DFT results

Formula & Symmetry & System & Theory & Remark & Result & experimental value \\
\hline
ilmenite-type lithium niobate & - & +1% equibiaxial strain in (0001) & DFT-PBEsol & without LO-TO splitting & highest Γ-point phonon frequency 765 cm^-1 & unstrained LiNbO3 (R-3): highest zone-centre phonon = 738 cm⁻¹ (powder, Raman scattering) \\
Cd3HgSSe2Te & Cm & - & rVV10 & doubtful: the gap is so narrow that the bands may be crossed or inverted & calculated energy gap 0.0 eV & - \\
OsC$_4$O$_4$ & Ibam, No. 72 & - & r2SCAN+rVV10 & - & lattice parameter along the a axis 6.749 Å; length of lattice vector b 13.96 Å; c 5.782 Å; D$_{calc}$ 3.685 g/cm^3; mean distance to the closest neighbouring atom 1.232 Å; mean interatomic distance between osmium and its 4 nearest neighbouring atoms 1.942 Å & - \\
TiWNbC$_3$ & Cm, No. 8 & - & optB88-vdW & - & calculated energy gap 0.0 eV & - \\